DFT results

VTi2W3 in P4/mmm by hybrid DFT (HSE06) (remark: without LO-TO splitting) -> top zone-centre optical mode 266 cm^-1
CsRbLi2Zn2O4 in C222, +1% uniaxial strain along [001] by DFT (r2SCAN) (remark: without LO-TO splitting) -> top zone-centre optical mode 559 cm^-1
antiperovskite GaCr3N by DFT (r2SCAN) (remark: without LO-TO splitting) -> top zone-centre optical mode 696 cm^-1
Sc2As2STe5 in R3m by rVV10 (remark: without LO-TO splitting) -> top zone-centre optical mode 265 cm^-1
InGaAl3Sb5 in R3m by DFT-PBEsol (remark: without LO-TO splitting) -> top zone-centre optical mode 322 cm^-1
CoNb4 in I4/m by hybrid DFT (HSE06) (remark: without LO-TO splitting) -> top zone-centre optical mode 261 cm^-1
Sr2CoAuP in P4/mmm by PET-OMat-S (machine-learned potential) (remark: without LO-TO splitting) -> top zone-centre optical mode 583 cm^-1
InAl3P3As in P3m1 by r2SCAN+D3(BJ) (remark: without LO-TO splitting) -> top zone-centre optical mode 463 cm^-1
Cu2CdSiSe4 in Pmn21, +3% uniaxial strain along [010] by SevenNet-l3i5 (machine-learned potential) (remark: without LO-TO splitting) -> top zone-centre optical mode 383 cm^-1
ZrGeO4 in Cmmm by MACE-MPA-0 (machine-learned potential) (remark: without LO-TO splitting) -> top zone-centre optical mode 742 cm^-1; vs lab value: ZrGeO4 (I41/a): highest zone-centre phonon 802 cm⁻¹ (powder, Raman spectroscopy)
NbWSiP in Imm2 by PET-OMat-S (machine-learned potential) (remark: without LO-TO splitting) -> top zone-centre optical mode 397 cm^-1
MgSiS3 in R-3 by r2SCAN+D3(BJ)-ATM (remark: without LO-TO splitting) -> top zone-centre optical mode 467 cm^-1
rhombohedral Sb in R-3m, +0.5% biaxial strain in the (11-20) plane by SevenNet-l3i5 (machine-learned potential) (remark: without LO-TO splitting) -> top zone-centre optical mode 151 cm^-1; vs lab value: unstrained Sb (R-3m): highest zone-centre phonon 150.8 cm⁻¹ (single crystal, 290 K, femtosecond pump-probe reflectivity)
Hg3AsClI2 in Pm by PET-MAD-S 1.6 (machine-learned potential) (remark: without LO-TO splitting) -> top zone-centre optical mode 220 cm^-1
GaPt2Ag4Ge in P-6m2 by DFT-PBEsol (remark: without LO-TO splitting) -> top zone-centre optical mode 219 cm^-1
Pt2Zr2Ca in I4/mmm by DFT-PBEsol (remark: without LO-TO splitting) -> top zone-centre optical mode 232 cm^-1